How well do first-principles methods describe Sc2In (P63/mmc)?

Lattice constant a. Calculations give 5.048 Å with GGA-PBE, 4.988 Å with GGA-PBEsol and 5.044 Å with r²SCAN. In the lab it is 5.05 Å (powder).

Lattice constant c. Calculations give 6.28 Å with GGA-PBE, 6.288 Å with r²SCAN and 6.195 Å with GGA-PBEsol. In the lab it is 6.3 Å (powder).